First-principles data

L10 NiFe by EAM (force field) → lowest optical phonon at the zone centre (negative if imaginary) 199.9 cm⁻¹
GeS (R3m), +2% uniaxial strain along [0001] by PBEsol0 (remark: doubtful: the step to a band edge, which was taken from another method's bands, may not hold here) → calculated smallest direct gap 0.924 eV [experiment: unstrained GeS (Pnma): smallest direct gap 1.6 eV (single crystal, room-temperature absorption)]
orthorhombic lanthanum scandium oxide, +1.2% (001) biaxial strain by PBE → lattice constant a 5.908 Å, lattice constant b 8.243 Å, lattice constant c 5.645 Å, density 5.602 g/cm³, mean distance to the nearest neighbour 2.176 Å, shortest distance from La to its first shell of neighbours 2.389 Å [experiment: LaScO3 (Pnma): a = 5.794, b = 8.095, c = 5.678 Å (295 K, on the paper's own axes); unstrained LaScO3 (perovskite, Pnma): density 5.786 g/cm³ (from unit-cell volume)]
titanium orthosilicate (F-43m, No. 216), at 6 gigapascals by GW (G₀W₀@PBE) → calculated smallest direct gap 7.248 eV